DFT results

Sn2Ge2Se3Te (Pm), +1.5% uniaxial strain along [010] | HSE | computed smallest direct gap: 0.975 eV
Ga2AgKS4 (No. 121) | AM05 | computed smallest direct gap: 1.048 eV
GaBrI2 (No. 8), using the AlBrI2 cell parameters | HSE06+D3 | computed smallest direct gap: 2.815 eV
RbNaMgO2 (C2/c), +3% biaxial strain in the (001) plane, other dimensions held | B3LYP | computed smallest direct gap: 4.193 eV | energy relative to the unstrained cell: 9.335 meV/atom | mean in-plane stress, positive in tension: 3.004 GPa
2H delafossite silver aluminate, +1% isotropic strain within the (0001) plane | GGA-PBEsol | computed smallest direct gap: 2.667 eV
PbIrZrLi (No. 216), using the LiZrIrSn cell parameters | PBEsol+SOC | computed smallest direct gap: 1.772 eV
Al3As2Sb (No. 44) | HSE | computed smallest direct gap: 1.706 eV
InAlPAs (Pmm2), +1% biaxial strain in the (001) plane | M06-SX | computed smallest direct gap: 1.939 eV
2H-aluminum phosphide, pressurized to 6 GPa | r2SCAN0 | computed smallest direct gap: 4.465 eV [observed: AlP (cubic, F-43m) at ambient pressure: smallest direct gap 3.6 eV (4.2 K, at Γ point)]
vanadium pentoxide (No. 2), uniaxially strained by -2% along [100] | DD-r2SCANH | computed smallest direct gap: 3.773 eV [observed: unstrained V2O5 (Pmmn): smallest direct gap 2.3 eV (powder, diffuse reflectance)]
zinc-blende ZnS (F-43m) | HSE | computed smallest direct gap: 3.317 eV [observed: band gap 3.54 eV (zincblende, 300 K, direct)]
CdSnGeZnO4 (No. 6), +1.5% shear, axes [010] and [001] | PBE0+SOC | computed smallest direct gap: 2.814 eV | energy relative to the unstrained cell: 0.180 meV/atom | shear stress: 0.263 GPa
MgCa2Te3 (No. 9) | GLLB-SC | computed smallest direct gap: 5.167 eV
HgMg4Se2Te3 (No. 44) | HSE | computed smallest direct gap: 1.958 eV
ZnMgGeO4 (No. 74), using the MgZnSnO4 cell parameters | DD-r2SCANH+SOC | computed smallest direct gap: 4.737 eV
indium oxide (No. 12) | MS-B86bl | computed smallest direct gap: 1.306 eV [observed: In2O3 (cubic, Ia-3): band gap 2.8 eV]
Ba2Sc2Si2O (I4/mmm) | GGA-PBEsol (remark: doubtful: the gap is so narrow that the bands may be crossed or inverted) | computed smallest direct gap: 0.106 eV
KNa2BN2 (I4/mmm) | HSE | computed smallest direct gap: 3.469 eV
tetragonal silicon disulfide, +1.12% shear, axes [110] and [001] | HSE | computed smallest direct gap: 4.352 eV
half-Heusler titanium cobalt antimonide, -3% axial strain along [110] at fixed cross-section | r2SCAN-L | computed smallest direct gap: 1.745 eV
Bi2AlIn (No. 115), using the InAlSb2 cell parameters | HISS+SOC (remark: doubtful: the gap is so narrow that the bands may be crossed or inverted) | computed smallest direct gap: 0.098 eV
Bi2S2Te (No. 12), uniaxially strained by -0.75% along [100] | HSE06+D3(BJ) | computed smallest direct gap: 1.766 eV | energy relative to the unstrained cell: 0.274 meV/atom | uniaxial stress, positive in tension: -0.456 GPa
Bi2S3 (R-3c), +0.8% uniaxial strain along [0001] | HSE | computed smallest direct gap: 1.959 eV | energy relative to the unstrained cell: 0.157 meV/atom | uniaxial stress, positive in tension: 0.226 GPa [observed: Bi2S3 (Pnma): smallest direct gap 1.7 eV (electrodeposited film)]
perovskite KZnF3 (Pm-3m), +3% biaxial strain in the (001) plane, other dimensions held | evGW0@PBEsol | computed smallest direct gap: 9.312 eV